First-principles data

Pt₃Sn₂SSe₉ (space group Cm, no. 8) was studied in HSE06+D3, where its mean atomic volume equals 23.2 Å3/atom.
Within DFT (PBEsol), Al₄CoTi₂ (space group Cm, no. 8) is found to have a mean atomic volume of 14.7 Å3/atom.
Within DFT-LDA, BaCrS2 (space group P4/nmm) is found to have a mean atomic volume of 22.2 Å3/atom.
Within DFT (r2SCAN), Mg2GeS4 (space group Fd-3m) is found to have a mean atomic volume of 19.5 Å3/atom.
Within DFT (r2SCAN), Ba2Cu2AsSbF2 (space group P4mm) (+2.4% biaxial strain in the (001) plane) is found to have a mean atomic volume of 22.0 Å3/atom.
Within DFT (r2SCAN), SnTa₃O₈ (space group P2, no. 3) is found to have a mean atomic volume of 12.8 Å3/atom.
Within optPBE-vdW, In₈CuCoNi₂ (space group P422, no. 89) is found to have a mean atomic volume of 19.6 Å3/atom.
AgAuBa (space group C2/m, no. 12) was studied in DFT (r2SCAN), where its mean atomic volume equals 28.9 Å3/atom.
Experimentally, Mg2GeO4 (Fd-3m) has a volume of 10.01 Å³/atom (diffraction). Within TPSS, spinel magnesium orthogermanate is found to have a mean atomic volume of 10.2 Å3/atom.
Ga₄ZnMn₅ (space group P4/mmm, no. 123) (+1.6% equibiaxial strain in (001)) was studied in SevenNet-0 (machine-learned potential), where its mean atomic volume equals 13.6 Å3/atom.
ZnHgCd₄Te₆ (space group P3m1, no. 156) (+2% [0001] uniaxial strain) was studied in Stillinger-Weber (force field), where its mean atomic volume equals 33.2 Å3/atom.
Within DFT (r2SCAN), Fe₄WTa₅ (space group P4/mmm, no. 123) (P = 3 GPa) is found to have a mean atomic volume of 14.7 Å3/atom.
FeNb2S6 (space group Cm) (-0.8% uniaxial strain along [010]) was studied in rVV10, where its mean atomic volume equals 18.7 Å3/atom.
Within mBEEF, PdMoTiTa (space group P4mm, no. 99) is found to have a mean atomic volume of 15.8 Å3/atom.
Within DFT (PBEsol), Hf4CN (space group Cmmm) is found to have a mean atomic volume of 15.5 Å3/atom.
In experiments on unstrained C (P63/mmc), the volume is 8.82 Å³/atom (diffraction). graphite (C) (space group P63/mmc) (+1.5% uniaxial strain along [1-100]) was studied in rVV10, where its mean atomic volume equals 9.0 Å3/atom.
Ni₂TiSi₆ (space group Immm, no. 71) (+1% equibiaxial strain in (010)) was studied in DFT (r2SCAN), where its mean atomic volume equals 14.2 Å3/atom.
As measured, unstrained Au3Cd (P4/mmm) has a volume of 17.46 Å³/atom (diffraction). Within DFT (r2SCAN), Au3Cd (space group I4/mmm) (-2% uniaxial strain along [110]) is found to have a mean atomic volume of 18.0 Å3/atom.
Within PET-OMat-S (machine-learned potential), Co₄Ir (space group C2/m, no. 12) (-2.4% [100] uniaxial strain) is found to have a mean atomic volume of 11.6 Å3/atom.
Ir₃Ca₂As₄ (space group P4mm, no. 99) (+1.5% [001] uniaxial strain) was studied in DFT (PBEsol), where its mean atomic volume equals 18.8 Å3/atom.
In the lab, ZnTe (F-43m) shows a volume of 28.22 Å³/atom (diffraction). ZnTe (space group P63mc) was studied in DFT (PBEsol), where its mean atomic volume equals 27.7 Å3/atom.
Within DFT (r2SCAN), V2WO8 (space group Cmm2) (+1% biaxial strain in the (001) plane) is found to have a mean atomic volume of 13.0 Å3/atom.
Sn₂TiSc₃N₂ (space group P3m1, no. 156) was studied in DFT (PBEsol), where its mean atomic volume equals 15.8 Å3/atom.
Within DFT (PBEsol), ZnPt₂Si₂ (space group P3̄m1, no. 164) (P = 8 GPa) is found to have a mean atomic volume of 14.8 Å3/atom.
Within DFT (r2SCAN), Ga₃Au₃S₃Te₂Se (space group Cm, no. 8) is found to have a mean atomic volume of 24.9 Å3/atom.
Within DFT (PBEsol), Cd₂Si₂SbPAs₂ (space group C2, no. 5) is found to have a mean atomic volume of 24.3 Å3/atom.
Ga4Se3S (space group P63mc) was studied in r2SCAN+D3(BJ), where its mean atomic volume equals 23.8 Å3/atom.
AlIn₅P₄Sb₂ (space group Cm, no. 8) (-0.5% [010] uniaxial strain) was studied in optPBE-vdW, where its mean atomic volume equals 28.8 Å3/atom.
Ga₅P₃As₂ (space group C2, no. 5) was studied in GFN1-xTB (tight binding), where its mean atomic volume equals 23.0 Å3/atom.
Within WC, Ba4PbSeI2 (space group P2/m) (-3% biaxial strain in the (001) plane) is found to have a mean atomic volume of 40.1 Å3/atom.
Within DFT (PBEsol), B₅Al₂As₃Sb₄ (space group R3m, no. 160) is found to have a mean atomic volume of 18.2 Å3/atom.
Measurements on CdSe (P63mc) find a volume of 28.05 Å³/atom (diffraction). cadmium(II) selenide (space group P6₃/mmc, no. 194) (starting from the C2/m structure) was studied in r2SCAN+D3(BJ), where its mean atomic volume equals 27.1 Å3/atom.